r2SCAN meta-GGA gives Zr6CN4O (space group #5) (+3% biaxial strain in (001), no Poisson relaxation) a DOS within ~0.4 eV of EF of 0.304 states/eV per atom, a strain-induced change in total energy of 36.51 meV atom⁻¹ and an average of the two in-plane principal stresses (tension taken as positive) of 14.87 GPa.
PET-OMat-S (machine-learned potential) gives In2Ni12MoV (space group #139) a lowest zone-center optical phonon frequency (negative if imaginary) of 85.55 cm-1.
MACE-MPA-0 (machine-learned potential) predicts that PtIrScCa (space group #38) (remark: doubtful: it relaxed to a cell whose proportions differ from the given one's by over 8%) has a V/N of 20.1 Å^3/atom.
AM05 predicts that SrS (space group #221) (at a pressure of 1.5 GPa) has a computed VBM–CBM gap of 1.57 eV. Measurements on SrS (Fm-3m) at ambient pressure find a band gap of 4.32 eV (an indirect gap, at an unstated temperature).
HSE06 hybrid DFT gives AlZnAsSe (space group #160) a computed VBM–CBM gap of 2.44 eV.
PET-OMat-S (machine-learned potential) predicts that ordered Mg0.25Hg0.5Zn0.25Te (space group #160) has a second-order elastic constant C44 of 12.07 GPa, a Hill-averaged Poisson ratio of 0.325, a longitudinal sound speed in the polycrystalline material of 2.978 km s⁻¹, a transverse sound velocity vt of the polycrystalline aggregate of 1.518 km s⁻¹ and an elastic Debye temperature θD of 155.7 K.
DFT (PBEsol) gives AlLuLa2O6 (space group #87) a median photon energy hν for optical transitions of 8.031 eV.
DFT (PBEsol) predicts that Ga2Mn2Y2B (space group #12) ((100)-plane biaxial strain: -1%) has a DOS within ~0.2 eV of EF of 0.587 states/eV per atom, a strain-induced change in total energy of 2.177 meV atom⁻¹ and an average of the two in-plane principal stresses (tension taken as positive) of -2.202 GPa.
MACE-MPA-0 (machine-learned potential) gives InCdZnNaS4 (space group #1) (ordered P1 structure with 60% unlike-atom pairs) (remark: doubtful: this method may have relaxed the cell to another structure than the given one) an enthalpy of formation of -0.74 eV/atom.
r2SCAN meta-GGA predicts that Cu5Ag3 (space group #10) (+3% biaxial strain in (001), no Poisson relaxation) has a strain-induced change in total energy of 18.36 meV atom⁻¹ and an average of the two in-plane principal stresses (tension taken as positive) of 6.938 GPa.
revTPSS predicts that RuSr2S4 (space group #139) (at a pressure of 2 GPa) has a V/N of 22.1 Å^3/atom.
r2SCAN meta-GGA gives SnCdCu2S4 (space group #40) a volumetric mass density of 4.723 g cm⁻³, a mean distance to the closest neighbouring atom of 2.333 angstrom, an a-axis lattice constant of 7.868 angstrom, a b-axis length of 7.858 angstrom and a lattice parameter c of 11.06 angstrom. Experiment gives SnCdCu2S4 (tetragonal, I-42m) a density of 4.75 g/cm³ (experimental).